Simulation summary

At the r2SCAN level, PdCo2SiO4 (Fmm2) (under biaxial strain of -3% in the (001) plane) shows a maximum local spin moment of 2.527 μ_B, a strain energy of 11.01 meV atom⁻¹ and a half-trace of the in-plane stress tensor (compression negative) of -5.028 GPa. According to PBEsol, Al2MnV (P4/mmm) (remark: doubtful) has a mean Fermi speed of 2.846 10⁵ m/s. At the PBEsol+SOC level, GdCuSTe (R-3m) shows a net spin moment of 1.7 μB per atom. At the HSE06 level, LiNaGeTeO6 (R3) shows a calculated minimum vertical band gap of 5.392 eV and a mh* (harmonic average over directions) of 4.578 m_e. According to PBEsol, AlCuPtY3Mg3 (P-6) has a ΔEf of -0.5 eV atom⁻¹. At the rVV10 level, C7H3F2P (P21/m) shows a conduction-band effective mass of 2.46 m_e. At the mBJ level, MgS (Cmcm) shows a conduction-band effective mass of 0.58 m_e. At the r2SCAN level, Cu3MoS4 (P-43m) shows a bulk elastic modulus of 42 GPa. At the SOGGA level, NbCu2Al (Fm-3m) shows a bulk elastic modulus of 170 GPa. According to LDA, PdNiZrSi2 (I-4m2) has a cell volume per atom of 14 Å³/atom. According to vdW-DF2, Ta2Nb2SiC2 (R3m) (+2.4% biaxial strain in the (0001) plane) has a density of states N(E) averaged over approximately EF ± 0.2 eV of 0.526 states/eV per atom. According to HLE17, H5NCl2 (Imm2) (+5.4% shear, axes [010] and [001]) (remark: doubtful) has a mh* (harmonic average over directions) of 5.339 m_e. According to SevenNet-l3i5 (machine-learned potential), stannite SnCdCu2Se4 (I-42m) has a cell volume per atom of 25 Å³/atom. In experiments on SnCdCu2Se4 (I-42m), the volume is 24.26 Å³/atom (diffraction). According to r2SCAN, AgPd3AuNi (P-6m2) has a theoretical density of 12.25 g/cc, an average nearest-neighbor distance of 2.601 Å, a lattice parameter a of 4.476 Å, a cell parameter along the c axis of 5.334 Å and an average Ag-site bond length (11 nearest neighbors) of 2.772 Å. According to r2SCAN, GaInSe2 (Imma) has a cell volume per atom of 23 Å³/atom. At the HSE06 level, Ca3ScNSb2 (Immm) shows a lattice parameter a of 4.497 Å, a lattice constant b of 4.718 Å, a cell parameter along the c axis of 16.02 Å, a theoretical density of 4.131 g/cc, an average nearest-neighbor distance of 2.613 Å and a minimum first-shell coordination distance d_min of Ca of 2.359 Å. At the evGW@r²SCAN level, Mg3BN3 (P4/mmm) (under biaxial strain of -0.75% in the (100) plane) shows a calculated band-gap energy of 2.0 eV. At the PBEsol level, FeMnV (P4/nmm) shows a theoretical density of 7.924 g/cc, an average nearest-neighbor distance of 2.437 Å, a lattice parameter a of 2.836 Å, a cell parameter along the c axis of 8.425 Å and an average Mn-site bond length (8 nearest neighbors) of 2.456 Å. According to PET-OMAD-S (machine-learned potential), Au4Ti (I4/m) (uniaxially strained by +0.5% along [100]) has a cell volume per atom of 16 Å³/atom. At the PBEsol level, NiCsO2 (Cmcm) (magnetic moments reversed on every other (110) plane) shows a cell volume per atom of 21 Å³/atom. According to PBEsol, Ni2PdPt (R-3m) (in the ferromagnetic phase) has a cell volume per atom of 13 Å³/atom. According to SCAN, spinel Ga2ZnO4 (Fd-3m) has a calculated minimum vertical band gap of 3.269 eV. According to PBEsol, CuPtRhTi (Pmmm) has a ΔEf of -0.7 eV atom⁻¹. At the MS1 level, V2Ta5 (I4/mmm) shows a density of states N(E) averaged over approximately EF ± 0.2 eV of 1.416 states/eV per atom. According to PBEsol, Al3Nb4 (I4/mmm) (under biaxial strain of -3% in the (001) plane) has a calculated band-gap energy of 0.0 eV. According to LAK, GeBi2Se2Te2 (R-3m) (remark: doubtful: the average over energy may be far from the value at the Fermi level itself, and can even change the other way) has a density of states N(E) averaged over approximately EF ± 0.2 eV of 0.398 states/eV per atom. According to PBEsol, Rh3ReAs4 (Pm) (-1% biaxial strain in the (001) plane) has a calculated band-gap energy of 0.0 eV. At the BEEF-vdW level, YNi2In (P63/mmc) shows a ΔEf of -0.4 eV atom⁻¹. According to HSE06, RuFeSrO6 (P-31m) (remark: doubtful: the run may have ended in a false, metastable or unconverged electronic or spin state) has a maximum local spin moment of 3.049 μ_B. According to PBEsol, SnIn2Au4 (R-3m) has a ΔEf of -0.1 eV atom⁻¹. At the r2SCAN level, Cd4HfSiO8 (P2/m) shows a theoretical density of 7.735 g/cc, an average nearest-neighbor distance of 2.037 Å, a lattice parameter a of 5.527 Å, a lattice constant b of 3.087 Å, a cell parameter along the c axis of 9.882 Å and a β (conventional cell) of 93.10 °. According to optB86b-vdW, Al3Rh2Fe (P4/mmm) has a ΔEf of -0.9 eV atom⁻¹.